formula; space group; system; functional; remark; result; measured
BaSrGeS₄; No. 11; -2.4% uniaxial strain along [100]; r²SCAN; doubtful; mean electron mass 0.88 m_e; -
In2PSb; P-4m2; at 3 GPa; PBEsol; -; volume 22.6 Å³/atom; -
AuInGeSe₂S₂; No. 5; -0.8% uniaxial strain along [100]; HSE06; -; "lattice constant a 7.834 Å; lattice constant b 10.95 Å; lattice constant c 5.574 Å; density 5.828 g/cm³; mean distance to the nearest neighbour 2.349 Å; shortest distance from Ge to its first shell of neighbours 2.235 Å"; -
MnFe₂Cd; No. 123; -; HSE06; -; net moment 2.52 μB/atom; -
CdNbPt₂; No. 123; -; PET-OMAD-S (machine-learned potential); -; "elastic constant C44 73.94 GPa; Poisson's ratio (Hill average) 0.335; longitudinal speed of sound in a polycrystal 4.028 km/s; transverse speed of sound in a polycrystal 2.006 km/s; elastic Debye temperature 263.8 K"; -
In₄GaB₂P₇; No. 44; +3% biaxial strain in the (010) plane, other dimensions held; HSE12; -; calculated band gap 1.39 eV; -
Zr₆FeHg₅; No. 71; -; PET-OMat-S (machine-learned potential); -; volume 21.1 Å³/atom; -
Ca2ZnNSb; P21/m; +1% biaxial strain in the (100) plane, other dimensions held; vdW-DF3-opt1; -; calculated band gap 0.29 eV; -
Hf6N6TeS2; P-31m; -; PBEsol; doubtful; hole mass (harmonic mean over directions) 0.402 m_e; -
KTlCl₄; No. 88; -; PET-MAD-S 1.6 (machine-learned potential); -; volume 30.8 Å³/atom; volume = 30.33 Å³/atom (diffraction)
TiTaFePt; No. 216; -; EAM (force field); -; volume 15.2 Å³/atom; -
SrMnP; P4/nmm; -; HSE06; doubtful; volume 25.9 Å³/atom; -